Calculated properties

Crystal & Symmetry & Case & measured & Functional & Remark & Result \\
\hline
Cu2TaNbO6 & C2/m, no. 12 & - & - & HSE06 & - & density 5.851 g/cm³; mean distance to the nearest neighbour 1.843 Å; lattice constant a 9.568 Å; lattice constant b 8.554 Å; lattice constant c 6.898 Å; β of the conventional cell 87.82 ° \\
VNbO5 & P4/nmm, no. 129 & - & - & HSE06+D3 & - & density 3.891 g/cm³; mean distance to the nearest neighbour 1.762 Å; lattice constant a 6.717 Å; mean distance from the Nb site to its 4 nearest neighbours 1.836 Å \\
In4GaP2As3 & R3m, no. 160 & - & - & r²SCAN & - & density 5.161 g/cm³; mean distance to the nearest neighbour 2.540 Å; lattice constant a 4.200 Å; lattice constant c 51.54 Å; mean distance from the Ga site to its 4 nearest neighbours 2.516 Å \\
V2WMoSi4 & Pmm2, no. 25 & - & - & PBEsol & - & density 7.468 g/cm³; mean distance to the nearest neighbour 2.517 Å; lattice constant a 2.992 Å; lattice constant b 7.537 Å; lattice constant c 4.870 Å; mean distance from the W site to its 12 nearest neighbours 2.718 Å \\
RbRhTe2 & R-3m, no. 166 & - & - & r²SCAN & - & density 6.234 g/cm³; mean distance to the nearest neighbour 2.935 Å; lattice constant a 4.131 Å; lattice constant c 23.98 Å; mean distance from the Te site to its 3 nearest neighbours 2.709 Å \\
Sr2NiO2F2 & I4/mmm, no. 139 & - & - & r²SCAN & - & density 5.095 g/cm³; mean distance to the nearest neighbour 2.245 Å; lattice constant a 3.912 Å; lattice constant c 12.94 Å; mean distance from the Ni site to its 4 nearest neighbours 1.956 Å \\
PbTiSe3 & P-1, no. 2 & - & - & r²SCAN & - & density 6.302 g/cm³; mean distance to the nearest neighbour 2.627 Å; lattice constant a 6.106 Å; lattice constant b 6.947 Å; lattice constant c 6.981 Å; mean distance from Ti to its 6 nearest neighbours 2.569 Å \\
IrRhZnGa & F-43m & +3% biaxial strain in the (110) plane & - & r²SCAN & - & density 12.81 g/cm³; mean distance to the nearest neighbour 2.576 Å; shortest distance from Ga to its first shell of neighbours 2.572 Å; longest distance from Ga to its first shell of neighbours 2.683 Å; strain normal to the (110) plane -2.484 % \\
Zn4Cu4As3P & I4mm & - & - & PBEsol & - & density 7.199 g/cm³; mean distance to the nearest neighbour 2.432 Å; lattice constant a 5.581 Å; lattice constant c 11.43 Å; mean distance from the Zn site to its 9 nearest neighbours 2.680 Å \\
Ra2LaAsO6 & Fm-3m & - & - & PBEsol & - & density 8.390 g/cm³; mean distance to the nearest neighbour 2.146 Å; lattice constant a 8.449 Å; mean distance from the As site to its 6 nearest neighbours 1.874 Å \\
AgRhGeS4 & Imma, no. 74 & - & - & r²SCAN & - & density 5.190 g/cm³; mean distance to the nearest neighbour 2.391 Å; lattice constant a 7.206 Å; lattice constant b 7.272 Å; lattice constant c 10.05 Å; mean distance from the Ge site to its 6 nearest neighbours 2.434 Å \\
Zn6PbS6Se & R3m & - & - & r²SCAN & - & density 4.758 g/cm³; mean distance to the nearest neighbour 2.380 Å; lattice constant a 3.875 Å; lattice constant c 70.11 Å; mean distance from the Pb site to its 4 nearest neighbours 2.840 Å \\
Sc6Sn2C & Fm-3m, no. 225 & - & - & r²SCAN & - & density 4.649 g/cm³; mean distance to the nearest neighbour 2.438 Å; lattice constant a 9.052 Å; mean distance from the C site to its 6 nearest neighbours 2.220 Å \\
LiGeSb & P63mc, no. 186 & - & - & r²SCAN & - & density 4.612 g/cm³; mean distance to the nearest neighbour 2.751 Å; lattice constant a 4.013 Å; lattice constant c 10.40 Å; mean distance from the Li site to its 7 nearest neighbours 3.011 Å \\
K6O2S & P-31m, no. 162 & - & - & HSE06 & - & density 1.786 g/cm³; mean distance to the nearest neighbour 2.673 Å; lattice constant a 6.943 Å; lattice constant c 6.651 Å; mean distance from the S site to its 6 nearest neighbours 3.210 Å \\
Sn2Sb2Te5 & Cm, no. 8 & - & - & r²SCAN & - & density 6.049 g/cm³; mean distance to the nearest neighbour 2.970 Å; lattice constant a 14.01 Å; lattice constant b 6.224 Å; lattice constant c 9.883 Å; β of the conventional cell 134.5 ° \\
Hf3SiC & Pm-3m, no. 221 & - & - & PBEsol & - & density 11.41 g/cm³; mean distance to the nearest neighbour 2.369 Å; lattice constant a 4.375 Å; mean distance from the Hf site to its 2 nearest neighbours 2.188 Å \\
CdZnTe2 & P3m1 & - & - & r²SCAN & - & density 5.644 g/cm³; mean distance to the nearest neighbour 2.701 Å; lattice constant a 4.460 Å; lattice constant c 7.394 Å; shortest distance from Cd to another atom 2.799 Å \\
SrCaSb2N2 & Pm & - & - & r²SCAN & - & density 4.909 g/cm³; mean distance to the nearest neighbour 2.163 Å; mean distance from Ca to its 4 nearest neighbours 2.536 Å; mean distance from Sr to its 4 nearest neighbours 2.559 Å \\
NbZn2Si & P4/mmm, no. 123 & - & - & r²SCAN & - & density 7.195 g/cm³; mean distance to the nearest neighbour 2.673 Å; lattice constant a 3.780 Å; lattice constant c 4.067 Å; mean distance from the Si site to its 12 nearest neighbours 2.742 Å \\
LaAlSi & I41md & - & a = 4.306, c = 14.664 Å (single crystal, 150 K, single-crystal X-ray diffraction) & PBEsol & - & density 4.834 g/cm³; mean distance to the nearest neighbour 2.702 Å; lattice constant a 4.270 Å; lattice constant c 14.61 Å; mean distance from the Si site to its 3 nearest neighbours 2.451 Å \\
Mg3Zn2S4Te & P1, no. 1 & - & - & r²SCAN & - & density 3.298 g/cm³; mean distance to the nearest neighbour 2.411 Å; lattice constant a 5.704 Å; lattice constant b 6.930 Å; lattice constant c 6.999 Å; mean distance from Zn to its 4 nearest neighbours 2.396 Å \\
Y3HfZn4 & P4/mmm & - & - & r²SCAN & - & density 6.910 g/cm³; mean distance to the nearest neighbour 2.986 Å; lattice constant a 3.474 Å; lattice constant c 14.07 Å; mean distance from the Y site to its 8 nearest neighbours 3.078 Å \\
Cu2Al3GaO8 & R-3m, no. 166 & - & - & r²SCAN & doubtful: the cell's symmetry or starting geometry may have kept it from a lower structure & density 5.008 g/cm³ \\
RaAu2Cl6 & Immm, no. 71 & - & - & PBEsol & - & density 5.588 g/cm³; mean distance to the nearest neighbour 2.448 Å; lattice constant a 5.086 Å; lattice constant b 6.154 Å; lattice constant c 15.81 Å; mean distance from the Au site to its 6 nearest neighbours 2.646 Å \\
wolframite-type MgWO4 & - & - & density 6.89 g/cm³, a = 4.688 Å (single crystal, 293 K, single-crystal X-ray diffraction, on the paper's own axes) & r²SCAN & - & density 6.892 g/cm³; mean distance to the nearest neighbour 1.871 Å; lattice constant a 4.685 Å; lattice constant b 5.687 Å; lattice constant c 4.923 Å; β of the conventional cell 90.50 ° \\
BaAgAl & P4/nmm & - & - & r²SCAN & - & density 5.060 g/cm³; mean distance to the nearest neighbour 2.961 Å; lattice constant a 4.752 Å; lattice constant c 7.911 Å; mean distance from the Al site to its 4 nearest neighbours 2.694 Å \\
LaSc2In2N5 & C2/m, no. 12 & - & - & r²SCAN & - & density 6.563 g/cm³; mean distance to the nearest neighbour 2.264 Å; lattice constant a 10.87 Å; lattice constant b 3.343 Å; lattice constant c 8.322 Å; β of the conventional cell 117.8 ° \\
GaS & Fmm2, no. 42 & - & GaS (hexagonal (lamellar), P63/mmc): density 3.86 g/cm³ & HSE06+D3 & - & density 3.818 g/cm³; mean distance to the nearest neighbour 2.326 Å; lattice constant a 3.587 Å; lattice constant b 15.95 Å; lattice constant c 6.191 Å; mean distance from the Ga site to its first shell of neighbours 2.326 Å \\
Li4Mg3ZnAs4 & P-43m, no. 215 & - & - & r²SCAN & - & density 3.412 g/cm³; mean distance to the nearest neighbour 2.625 Å; lattice constant a 6.097 Å; mean distance from Mg to its 4 nearest neighbours 2.655 Å; mean distance from Zn to its 4 nearest neighbours 2.595 Å \\
SnPbSeTe & C2, no. 5 & - & - & r²SCAN & - & density 6.936 g/cm³; mean distance to the nearest neighbour 2.961 Å; lattice constant a 8.883 Å; lattice constant b 9.128 Å; lattice constant c 7.690 Å; β of the conventional cell 125.1 ° \\
Ag4Zn2InGa & Cmmm, no. 65 & - & - & r²SCAN & - & density 9.101 g/cm³; mean distance to the nearest neighbour 2.862 Å; lattice constant a 5.818 Å; lattice constant b 7.969 Å; lattice constant c 5.877 Å; mean distance from In to its 12 nearest neighbours 2.901 Å \\